Benchmark for BaAl2Ge2 (I4/mmm)

### Lattice constant a
| source | value | notes |
|---|---|---|
| DFT-PBEsol | 4.248 Å | calculated |
| expt. | 4.185 Å | diffraction |

### Lattice constant c
| source | value | notes |
|---|---|---|
| DFT-PBEsol | 12.6 Å | calculated |
| expt. | 13.453 Å | diffraction |

### Volume
| source | value | notes |
|---|---|---|
| DFT-PBEsol | 22.54 Å³/atom | calculated |
| r²SCAN+rVV10 | 23.45 Å³/atom | calculated |
| DFT-PBE | 23.8 Å³/atom | calculated |
| WC | 22.73 Å³/atom | calculated |
| DFT-r2SCAN | 23.79 Å³/atom | calculated |
| MACE-MPA-0 (machine-learned potential) | 24.23 Å³/atom | calculated |
| expt. | 23.56 Å³/atom | diffraction |